hcp Ho | AM05 | K0 43 GPa; vs experiment: bulk modulus = 39.7 GPa (298 K, isothermal)
B6Pr (Pm-3m, no. 221) | PBEsol | a-axis length 4.120 Å; vs experiment: a = 4.131 Å (CaB6 type)
rock-salt BaS (Fm-3m) | LDA | modulus of elasticity in shear (isotropic) 27.5 GPa | Young's modulus (isotropic average) 69.8 GPa | Poisson's ratio (polycrystalline average) 0.271 | elastic constant C11 116 GPa | elastic constant C12 18.2 GPa | elastic constant C13 18.2 GPa
Cl4Se (C2/c, no. 15) | PET-MAD (a learned potential that was trained on r2SCAN), at its own relaxed structure and not DFT's | volume 28.6 A^3/atom; vs experiment: volume = 27.18 Å³/atom (diffraction)
geikielite (MgO3Ti) (R-3, no. 148) | PBEsol, harmonic, on the crystal relaxed again in that (remark: without LO-TO splitting) | highest Γ-point phonon frequency 702 cm-1; vs experiment: highest zone-centre phonon = 714 cm⁻¹ (powder, 293 K, Raman spectroscopy)
Co2Si (Pnma) | vdW-DF-cx | magnetic moment 0.14 μB/atom
SbSeI (Pnma) | HSEsol | calculated minimum vertical gap between the valence and conduction bands 2.00 eV
calcite-type BGaO3 (R-3c, no. 167) | r²SCAN | cohesive energy 5.82 eV atom⁻¹
orthorhombic N5Ta3, at the r2SCAN geometry | r2SCAN with independent particles and HSE06's gap, where absorption reaches 1 per μm (remark: by direct transitions alone, 0.22 eV above the indirect gap) | calculated Eg,opt 2.48 eV
rhombohedral Br3Cr | PBE0 | E_f -1.11 eV atom⁻¹; vs experiment: formation enthalpy = -427 kJ/mol (298 K)
AlB2-type B2Zr | r2SCAN+rVV10 | volume 10.2 A^3/atom; vs experiment: volume = 10.18 Å³/atom (diffraction)
InP2Se6Tl (P-1, no. 2) | r²SCAN | volume 28.2 A^3/atom; vs experiment: volume = 26.06 Å³/atom (175 K, diffraction)
xenotime YPO4 (I41/amd) | r2SCANh | a-axis length 6.892 Å | unit-cell parameter c 6.012 Å; vs experiment: a = 6.885, c = 5.982 Å
wurtzite AlN (P63mc) | revPBE+D3 | elastic constant C33 355 GPa | elastic constant C44 112 GPa | elastic constant C66 122 GPa; vs experiment: C33 = 395 GPa (wurtzite), C44 = 125 GPa, C66 = 131 GPa (single crystal, ultrasonic pulse-echo)
cubic RbBH4 (F-43m) | r2SCAN0 | elastic constant C33 34.5 GPa | elastic constant C44 5.9 GPa | elastic constant C66 5.9 GPa
CeNaP2Se6 (P2_1/c, no. 14) | r2SCAN+D4 | Ce spin magnetic moment ms 1.00 Bohr magnetons
cubic diamond (C) | PBE+D3 | clamped-ion dielectric permittivity ε(∞) 5.83; vs experiment: electronic permittivity = 5.76 (diamond)
Au2Hf (I4/mmm, no. 139) | HSE06 | E_f -0.58 eV atom⁻¹
pyrite-type MnSe2 (Pa-3) | r2SCANh | Mn spin magnetic moment ms 4.46 Bohr magnetons; vs experiment: ordered moment = 5 μB (pyrite, for Mn)
gamma-CuI | vdW-DF2 | K0 30 GPa; vs experiment: bulk modulus = 36.6 GPa (powder, high-pressure neutron diffraction)
Ba2BiFeS5 (Pnma, no. 62) | PBE0 (remark: in its own antiferromagnetic order) | magnetic moment 0.00 μB/atom
zinc-blende CdS (F-43m, no. 216) | OFR2 | elastic constant C33 74.3 GPa | elastic constant C44 24.4 GPa | elastic constant C66 24.4 GPa
monoclinic MoO2 | HSE06 | calculated minimum vertical gap between the valence and conduction bands 0.51 eV
Cr2K3P3S12 (P2_1/c, no. 14) | AM05 (remark: it relaxed far from the starting structure; in its own antiferromagnetic order) | magnetic moment 0.00 μB/atom